Computed values

compound	space group	case	functional	remark	result	lab value
K2OsBr6	C2/m	(001) surface, 5.9 Å film	DFT (PBEsol)	-	magnetic moment per atom 0.22 μB per atom	-
In2TeSe	Cm	sheet, 1 layer	rVV10	-	cleaving energy 0.43 J m⁻²	-
TaWS2Se2	P3m1	neutral Se vacancy (next to 3 Ta), 24-atom cell, from the pure elements	TM	doubtful: it includes the strain energy of another functional's geometry	formation energy 2.58 eV	-
CrSCl	P3m1	isolated sheet, 2 layers	DFT (LDA)	doubtful	IP 6.14 eV	-
Sr2Cu2SSeF2	P4mm	Mg at the Cu position, 1 in 8	DFT (r2SCAN)	-	a 4.038 Å; lattice parameter c 8.960 Å; average distance from the dopant site to its 8 nearest neighbors 2.857 Å; ΔV_atom/V_atom 4.555 %	-
RbNaMgO2 (rubidium sodium magnesium oxide)	C2/c	(001) facet, 4.6 Å film	hybrid DFT (HSE06)	-	theoretical direct band gap 2.613 eV	-
Zr3Ta5C8 (zirconium tantalum carbide)	C2/m	neutral Ta-site vacancy (site 3 of 3), 48-atom cell, from the pure elements	DFT (PBEsol)	-	formation energy 7.66 eV	-
Ca2Pd2In3	C2/m	(100) surface, 9.5 Å film	DFT (PBEsol)	-	workfunction 3.43 eV	-
CaVGe3	P63/mmc	(11-20) surface, 12.3 Å film	HISS	doubtful: it includes the strain energy of another functional's geometry	E_surf 1.35 J m⁻²	-
delafossite ScCuO2	R-3m	Nb at the Sc position, 1 in 7	DFT (PBEsol)	-	theoretical max. energy gap near EF 1.600 eV; theoretical E_gap (HOMO-LUMO) 0.000 eV	undoped ScCuO2 (3-layer polytype, R-3m): optical gap = 3.88 eV (powder, UV-vis absorption spectra)
ScInZnSe3 (scandium indium zinc selenide)	P21/m	(010) facet, 5.8 Å film	HSEsol	-	electron affinity χ 3.40 eV	-
intermetallic Ta5Ru3	P4/mmm	Hf at the Ta position (site 3 of 3), 1 in 20	hybrid DFT (HSE06)	-	ΔE_sub -0.65 eV	-
BaNiGe	P4/nmm	(100) surface, 10.3 Å film	PET-OMat-S (machine-learned potential)	-	E_surf 0.51 J m⁻²	-
CaCuSb (calcium copper antimonide)	P63/mmc	-	DFT (r2SCAN)	doubtful: the average over energy may be far from the value at the Fermi level itself, and can even change the other way	density of states within about 0.4 eV of the Fermi energy 0.186 states/eV per atom	-
HfZr4N	P-1	(110) surface, 11.1 Å film	hybrid DFT (HSE06)	doubtful: it includes the strain energy of another functional's geometry	E_surf 1.96 J m⁻²	-
intermetallic Mo3Cr4(110) surface	I4/mmm	10.5 Å film	v2-sregTM	-	workfunction 4.68 eV	-